Calculations on the (001) PdBiSb surface (P-1, No. 2) (d_slab = 6.3 Å) with DFT-PBE yield a work function of 3.89 eV. Calculations on the (010) ordered PtGe0.5Si0.5 surface (Pmc21, No. 26) (d_slab = 6.1 Å) with DFT-PBE yield a work function of 4.72 eV. With DFT-PBE, we obtain for a 2D sheet of NbTe2 a work function of 5.02 eV. Calculations on the (100) RuB2 surface (Pmmn, No. 59) (d_slab = 14.2 Å) with DFT-r2SCAN yield a work function of 5.04 eV. With DFT-PBEsol, we obtain for the (11-20) WC-type NbN surface (d_slab = 10.4 Å) a work function of 4.12 eV. Experiment gives NbN (phase not stated) a work function of 3.92 eV. With vdW-DF-C09, we obtain for the (0001) hcp Ag surface (P63/mmc, No. 194) (d_slab = 4.7 Å) a work function of 4.72 eV. As measured, Ag (phase not stated) has a work function of 4.46 eV (average of literature values). Calculations on a 2D sheet of NbSe2 (P63/mmc, No. 194) (2-layer) with RPBE yield a work function of 5.46 eV. Experimentally, NbSe2 (P63/mmc) has a work function of 5.9 eV. Calculations on the (111) Cu3Au-type ScPt3 surface (d_slab = 6.9 Å) with DFT-PBE yield a work function of 4.85 eV. Calculations on a 2D sheet of YCl (R-3m, No. 166) (3-layer) with PBE+D3(BJ) yield a work function of 4.77 eV. With DFT-PBEsol, we obtain for the (11-20) surface of Hf2Ti2C3N (R-3m) (7.9 Å film) a work function of 3.73 eV. Calculations on the (100) TaMoGe2Si2 surface (C2/m, No. 12) (d_slab = 4.1 Å) with DFT-PBE yield a work function of 4.33 eV. Calculations on a slab cut parallel to the (010) plane of Zr3RuW2Si3 (thickness ≈ 12 Å, indexed as {10-10} in the underlying hexagonal cell, C substituted for the outermost Si) with revPBE yield a work function of 2.66 eV. Calculations on the (110) surface of Fe3Si (Fm-3m) (4.0 Å film) with DFT-PBE yield a work function of 4.67 eV. With DFT-HSE06, we obtain for a 2D sheet of ordered Sn1.5Ge1.5H (remark: doubtful: this k-mesh is coarse for a metal) a work function of 4.23 eV. With DFT (LDA), we obtain for the (11-20) ZrMoN2 surface (P-6m2, No. 187) (d_slab = 7.4 Å) a work function of 3.58 eV. With DFT (LDA), we obtain for the (110) FeNi3B2 surface (Fmm2, No. 42) (d_slab = 3.6 Å) (remark: not the ground state) a work function of 4.75 eV. Calculations on a slab cut parallel to the (11-20) plane of MoC (roughly 7 Å in thickness, outermost C sites occupied by P) with DFT (LDA) yield a work function of 4.77 eV. With DFT-r2SCAN, we obtain for the (010) PdAuSn8 surface (C222, No. 21) (d_slab = 5.9 Å) a work function of 4.24 eV. With DFT-PBE, we obtain for the (111) surface of Ag3Pd (Pm-3m) (11.8 Å film) a work function of 4.59 eV. Calculations on In substituting for Si in a sheet of SiTe2 (with 25% indium) with SCAN (remark: doubtful) yield a work function of 5.07 eV. Calculations on the (001) surface of PdSe2 (Pa-3) (6.2 Å film) with DFT-PBE yield a work function of 5.11 eV. In experiments on PdSe2 (puckered pentagonal layered, Pbca), the work function is 4.88 eV (film, 20 layers, Kelvin probe force microscopy). Calculations on a sheet of In2Te3 (R-3m) (2 layers) with PBE+D4 yield a work function of 5.21 eV. Calculations on the (001) ZrVP surface (Pnma, No. 62) (d_slab = 11.7 Å) with DFT-PBE yield a work function of 3.89 eV. Calculations on a (0001) film of Mg3Cd (about 10 Å thick, with Au for the outermost Cd) with DFT-PBE yield a work function of 3.86 eV. With DFT-PBE, we obtain for the (110) surface of Li2PtGa (F-43m) (8.5 Å film) a work function of 3.84 eV. Calculations on a slab cut parallel to the (010) plane of ZrSi (roughly 8 Å in thickness, outermost Si sites occupied by Sn) with rSCAN yield a work function of 4.31 eV. With DFT-PBEsol, we obtain for a slab cut parallel to the (0001) plane of Mn3Sn (roughly 8 Å in thickness, outermost Mn sites occupied by Fe) a work function of 4.73 eV. With DFT-PBE, we obtain for the (001) surface of Fe4Co (I4/mmm) (7.1 Å film) a work function of 3.82 eV. With DFT (LDA), we obtain for the (110) WAs surface (I41md, No. 109) (d_slab = 3.5 Å) a work function of 4.74 eV. Calculations on a slab cut parallel to the (101) plane of CuO (roughly 8 Å in thickness, outermost O sites occupied by Se) with DFT-r2SCAN (remark: doubtful: the cells may be in different spin or electronic states, so their differences needn't come from the stated change) yield a work function of 5.03 eV. With rev-vdW-DF2, we obtain for the (11-20) ordered Mo0.5W0.5N surface (P-6m2, No. 187) (d_slab = 4.3 Å) a work function of 4.55 eV. With DFT-PBEsol, we obtain for the (110) Au surface (Im-3m, No. 229) (d_slab = 4.6 Å) a work function of 5.51 eV. In experiments on Au (fcc, Fm-3m), the work function is 5.37 eV ((110) face).